Calculated properties

Within LDA, monoclinic Ta2Nb2Mo2C3 (C2/m) (+3% equibiaxial strain in (001)) is found to have a density of states within about 0.2 eV of the Fermi level of 0.413 states/eV per atom. V4GaAlB4 (Cmmm) (on the lattice of Mn4GaAlB4) was studied in WC, where its density of states within about 0.2 eV of the Fermi level equals 0.843 states/eV per atom. Within PBEsol, hexagonal LaRh3Ga2 (P6/mmm) is found to have a volume of 17.1 Å³/atom. Within MACE-MPA-0 (machine-learned potential), hexagonal Ba3FeN3 (P6_3/m) (under biaxial strain of -4.5% in the (0001) plane, other dimensions fixed) is found to have an energy relative to the unstrained cell of 33.94 meV/atom and a mean in-plane stress, positive in tension of -5.928 GPa. orthorhombic CoAgSn8 (C222) was studied in SevenNet-l3i5 (machine-learned potential), where its energy of formation equals -0.05 eV/atom. ScNbZr2Cl6 (Amm2) (at 1.5 GPa) was studied in PBE, where its density of states within about 0.2 eV of the Fermi level equals 0.444 states/eV per atom. In the lab, Bi (R-3m) shows a volume of 35.38 Å³/atom (diffraction). Bi-IV (Cmce) was studied in PBE, where its volume equals 32.6 Å³/atom. Within MACE-MPA-0 (machine-learned potential), monoclinic Mg2CdZnO4 (Pm) is found to have a shear modulus (Hill average) of 33.69 GPa, a Young's modulus (Hill average) of 91.02 GPa, a Poisson's ratio (Hill average) of 0.351, a longitudinal speed of sound in a polycrystal of 5.688 km/s, a transverse speed of sound in a polycrystal of 2.728 km/s and an elastic Debye temperature of 385.3 K.